Simulation summary

Formula; Symmetry; System; Theory; Result; experimental value
LiZnBN₂; I4̄m2, #119; -; TASK; harmonic average of the effective mass of holes over crystal directions 0.872 mₑ; -
Sn3SiO8; C222; -; vdW-DF2; theoretical VBM–CBM gap 0.4 eV; -
Al₂B₂N₃As; Imm2, #44; -; r2SCAN+rVV10; harmonic average of the effective mass of holes over crystal directions 0.558 mₑ; -
Rb₄CuAgP₂; Cm, #8; -; PET-OMat-S (machine-learned potential); "polycrystalline transverse sound velocity 1.427 km/s; ΘD (elastic) 150.6 K"; -
In3PAsSb; P3m1; -; PBEsol; "elastic tensor component C44 21.63 GPa; Poisson's ratio νH in the Hill approximation 0.302; Vickers hardness (empirical model) 3.614 GPa; longitudinal wave speed cL in a polycrystal 3.955 km/s; polycrystalline transverse sound velocity 2.105 km/s; ΘD (elastic) 227.1 K"; -
InAl3P3As; P3m1; on the lattice of GaAl3P3As; MACE-MPA-0 (machine-learned potential); "G_VRH 35.88 GPa; VRH-averaged elastic modulus E 96.46 GPa; elastic tensor component C11 155.2 GPa; elastic tensor component C12 87.79 GPa; elastic tensor component C13 65.09 GPa; elastic tensor component C33 182.7 GPa"; -
Zr₃SnSi; Cmmm, #65; -; TM; volume per atom 20 Å³/atom; -
Ba₂BiTaO₆; Pmm2, #25; ε = -3% along [010], all other strain components zero; HSE06@PBE; theoretical lowest direct band-gap energy E_dir 3.396 eV; Ba2BiTaO6 (R-3): band gap 3.2 eV (film, 40 nm, optical absorption)